SevenNet-0 (machine-learned potential) run on Hf2ZrO6 [P-3m1] finished: formation energy from the elements = -3.44 eV/atom
DFT (PBEsol) run on cadmium zinc indium oxide CdZn₂In₂O₆ [R3m, #160] finished: formation energy from the elements = -1.42 eV/atom
MACE-MPA-0 (machine-learned potential) run on ordered Na₀.₅Li₁.₅S [Fd3̄m, #227] finished: formation energy from the elements = -1.16 eV/atom
PBE+U run on Hg₃Ni₃B₄O₁₂ [R3, #146] finished: formation energy from the elements = -1.73 eV/atom
r2SCAN meta-GGA run on platinum iridium silicide Pt₃Ir₅Si₄ [P3m1, #156] (remark: doubtful: it includes the strain energy of another functional's geometry) finished: formation energy from the elements = -0.48 eV/atom
DFT (PBEsol) run on Ga₆P₅As [P3m1, #156] finished: formation energy from the elements = -0.39 eV/atom
r2SCAN+rVV10 run on scandium indium gallium nitride Sc₃InGa₂N₆ [Cm, #8] (remark: doubtful: it includes the strain energy of another functional's geometry) finished: formation energy from the elements = -1.18 eV/atom
PET-MAD-S 1.6 (machine-learned potential) run on LiBF4 [P-43m] finished: formation energy from the elements = -3.14 eV/atom [expt.: LiBF4 (P3121): formation enthalpy = -1839 kJ/mol (298 K, reaction calorimetry)]
DFT (PBEsol) run on PbGe₃SSe₃ [R3m, #160] (remark: doubtful: it includes the strain energy of another functional's geometry) finished: formation energy from the elements = -0.35 eV/atom
DFT (PBE) run on MgTl2C2 [P-3m1] finished: formation energy from the elements = 1.26 eV/atom
MACE-MPA-0 (machine-learned potential) run on lead tin titanium oxide Pb₂SnTiO₆ [P4mm, #99], initialized in the P4mm phase finished: formation energy from the elements = -2.00 eV/atom
SevenNet-l3i5 (machine-learned potential) run on manganese selenide MnSe₂ [Pa3̄, #205] finished: formation energy from the elements = -0.32 eV/atom